Task: estimate the LDA result for trigonal Sn6C5Ge (space group P3m1) (remark: doubtful: the average over energy may be far from the value at the Fermi level itself, and can even change the other way).
Answer: density of states within about 0.4 eV of the Fermi energy 0.186 states/eV per atom

Q: What does r2SCAN give for tetragonal Pb3Hg3S2Se4 (space group P4mm)?
A: The mean atomic volume is 25.9 Å³ per atom.

Task: estimate the r2SCAN result for orthorhombic W3Cr3Ga2 (space group Pmm2) (remark: doubtful: it includes the strain energy of another functional's geometry).
Answer: ΔHf 0.17 eV per atom

Q: What does PBE give for monoclinic ordered W0.6Mo0.4 (space group C2/m) ((010) plane strained biaxially by -1%)?
A: The lattice parameter along the a axis is 12.97 Å, the b lattice parameter is 4.529 Å, the cell parameter along the c axis is 2.724 Å, the crystallographic density Dx is 15.58 g/cm^3, the average nearest-neighbor distance ⟨dNN⟩ is 2.723 Å and the shortest Mo–neighbor distance in the first coordination shell is 2.722 Å.

Q: What does GW (G0W0 from PBE) give for trigonal LaYO3 (space group P3m1) (under biaxial strain of -3.6% in the (11-20) plane, other dimensions fixed)?
A: The theoretical minimum direct band gap is 5.916 eV.

In experiments on unstrained HfS0.5Se1.5 (alloy, P-3m1), the band gap is 1.35 eV (300 K, optical absorption edge).
Task: estimate the LDA result for trigonal ordered HfS0.5Se1.5 (space group P-3m1) ((0001) plane strained biaxially by -2%).
Answer: theoretical band gap 0.00 eV

In experiments on unstrained NiGe (Pnma), the volume is 13.40 Å³/atom (diffraction).
Task: estimate the PET-MAD-S 1.6 (machine-learned potential) result for orthorhombic NiGe ((001) plane strained biaxially by +1%).
Answer: mean atomic volume 13.4 Å³ per atom

Task: estimate the WC result for Ga2Al2N3As (space group P3m1) (remark: doubtful: the average over energy may be far from the value at the Fermi level itself, and can even change the other way).
Answer: density of states within about 0.2 eV of the Fermi energy 0.116 states/eV per atom

Q: What does PBEsol give for tetragonal SrCdF4 (space group P4/nmm)?
A: The lowest zone-centre optic mode frequency (negative when imaginary) is 49.69 cm⁻¹, the ε∞ (isotropic average) is 2.573, the static refractive index n(0) averaged over directions is 1.604 and the optical anisotropy Δn (ne − no) is -0.007.

Task: estimate the r2SCAN result for IrWO5 (space group Amm2) (-0.8% biaxial strain in the (001) plane).
Answer: density of states within about 0.2 eV of the Fermi energy 0.228 states/eV per atom, energy difference ΔE with respect to the unstrained lattice 3.518 meV/atom and mean in-plane stress (negative in compression) -5.106 GPa

Task: estimate the MS2 result for TiWRu2 (space group P4/mmm).
Answer: ΔHf -0.29 eV per atom

Task: estimate the PBE result for TaSiC2 (space group P3m1) (P3m1 order with 12% unlike pairs) (remark: doubtful: it includes the strain energy of another functional's geometry).
Answer: configurational energy (P63mc ordering taken as zero) -136.0 meV/atom

Task: estimate the r2SCAN result for WMo3 (space group P2/m).
Answer: theoretical band gap 0.00 eV

Task: estimate the MACE-MPA-0 (machine-learned potential) result for InF3 (space group Pm-3m) (-3.6% biaxial strain in the (001) plane, other dimensions held).
Answer: energy difference ΔE with respect to the unstrained lattice 36.88 meV/atom and mean in-plane stress (negative in compression) -9.891 GPa

Q: What does r2SCAN give for hexagonal PtSb (space group P6_3/mmc) (keeping the PtBi lattice)?
A: The lowest zone-centre optic mode frequency (negative when imaginary) is 14.04 cm⁻¹.

Q: What does PBEsol give for tetragonal Li2MnSnS4 (space group I-42m) (remark: doubtful)?
A: The harmonic average of the effective mass of holes over crystal directions is 0.641 m₀.

Q: What does r2SCAN give for orthorhombic HfAg5Sn2 (space group Pmm2)?
A: The crystallographic density Dx is 10.19 g/cm^3, the average nearest-neighbor distance ⟨dNN⟩ is 2.914 Å, the lattice parameter along the a axis is 4.707 Å, the b lattice parameter is 5.891 Å, the cell parameter along the c axis is 5.612 Å and the average distance from the Hf site to its 12 nearest neighbors is 3.048 Å.

Task: estimate the PET-OMat-S (machine-learned potential) result for orthorhombic MnCo2Ni (space group Pmm2).
Answer: ΔHf 0.02 eV per atom

Q: What does PBEsol give for a sheet of WSSe (+2.4% biaxial strain in its plane)?
A: The lowest zone-centre optic mode frequency (negative when imaginary) is 198.9 cm⁻¹.

Q: What does PBE+D3(BJ) give for monoclinic ordered Mg0.25Zn0.75Te (space group Cm)?
A: The electron band mass is 0.10 m₀.

Q: What does PBE give for Ag4CTe6O (space group P-62m) (on the lattice of Li4CTe6O)?
A: The average nearest-neighbor distance ⟨dNN⟩ is 2.387 Å and the average distance from the Ag site to its 6 nearest neighbors is 2.924 Å.

Q: What does PET-OMAD-S (machine-learned potential) give for hexagonal Ir2Cu3Al3 (space group P-6m2)?
A: The mean atomic volume is 14.3 Å³ per atom.

Task: estimate the PBE result for rhombohedral LaYAl2O6 (space group R32) ((0001) plane strained biaxially by -0.5%).
Answer: mean atomic volume 10.7 Å³ per atom

Q: What does SCAN give for tetragonal Ba2PbSnO6 (space group P4/mmm) (remark: doubtful)?
A: The density of states within about 0.2 eV of the Fermi energy is 0.031 states/eV per atom.